When a neutral N vacancy (site 2 of 3) in Ca2LaTaN4 [Pmn21] (32-atom cell) is calculated with DD-r²SCANH (remark: doubtful), the calculated largest energy gap near the Fermi level is 1.202 eV.

When the point defect Hf_V in A15 V3Co (substituted fraction x = 1/24) is calculated with DFT-HSE06, the substitutional energy is 1.14 eV.

We ran DFT-r2SCAN on Ti3Ru2Fe [P4/mmm] and found that its a-axis lattice constant is 3.034 Å and its lattice constant c is 9.080 Å.

We ran DFT (LDA) on the (11-20) surface of YScSe2 [R3m] (5.7 Å film) and found that its WF is 3.46 eV.

When the point defect Ge_As[0] in BaGeAs2O8 [C2/m] (simulation box of 36 atoms) is calculated with DFT-PBEsol, the total spin moment per cell is 1 μ_B and the highest spin moment of any atom is 0.293 μ_B.

We ran optB88-vdW on a neutral Pt vacancy (site 2 of 3) in Ti5Pt5Ge3Si2 [Imm2] (30-atom cell) and found that its calculated largest energy gap near the Fermi level is 0.561 eV and its calculated highest occupied to lowest unoccupied eigenvalue gap is 0.561 eV.

When a neutral Pu vacancy in PuRh2 [Fd-3m] (24-atom cell, Pu-rich) is calculated with DFT-r2SCAN (remark: doubtful: it includes the strain energy of another functional's geometry), the formation energy E_f is 1.73 eV.

When the point defect Ge_P in Sc6P2As3Sb [C2/m] (substituted fraction x = 1/6) is calculated with DFT (LDA), the mean density of states in a window of roughly ±0.4 eV centred on EF is 0.220 states/eV per atom.

When Sr2Si [Pnma] is calculated with DFT-PBEsol, the cell volume per atom is 32.1 Å³ per atom. As measured, it has a volume of 33.35 Å³/atom (diffraction).

We ran DFT-r2SCAN on a (10-10)-oriented surface of ScGaAl2O6 (scandium gallium aluminum oxide) [P-3m1] (film thickness 8.2 Å) and found that its electron affinity (EA) is 3.38 eV.

We ran vdW-DF2 on the point defect Ca_Zr in Zr4Co7Ge6 (zirconium cobalt germanide) [Im-3m] (substituted fraction x = 1/8) (remark: doubtful: the average over energy may be far from the value at the Fermi level itself, and can even change the other way) and found that its mean density of states in a window of roughly ±0.4 eV centred on EF is 0.535 states/eV per atom.

When the point defect Ti_V in V-Ag-Ga compound VAgGa [P4/nmm] (substituted fraction x = 1/8) is calculated with DFT-r2SCAN, the a-axis lattice constant is 3.139 Å, the lattice constant c is 9.331 Å, the average of the 9 shortest interatomic distances from the doping site is 2.650 Å and the relative change in volume per atom is 1.145 %.

When the La-Pd-Cu-Al compound La3Pd2CuAl3 [P-62m] is calculated with MACE-MPA-0 (machine-learned potential), the elastic constant C44 is 44.49 GPa, the isotropic Poisson ratio (VRH) is 0.312, the longitudinal wave velocity of the polycrystalline aggregate is 3.968 km s⁻¹, the transverse wave speed cT in a polycrystalline solid is 2.075 km s⁻¹ and the Debye temperature from elastic constants is 245.4 K.

We ran DFT-HSE06 on Cd2HgSe2Te(11-20) surface [P3m1] (film thickness 8.8 Å) and found that its calculated minimum vertical band gap is 1.841 eV.

We ran PET-OMat-S (machine-learned potential) on a (110)-oriented surface of Mn-Rh-Ga compound MnRh2Ga [Fm-3m] (film thickness 4.2 Å) and found that its γ_surf is 1.77 J m-2.

When the point defect S_Sb in GaAl3N2Sb2 [Cmm2] (substituted fraction x = 1/8) is calculated with r²SCAN+SOC, the mean density of states in a window of roughly ±0.4 eV centred on EF is 0.207 states/eV per atom.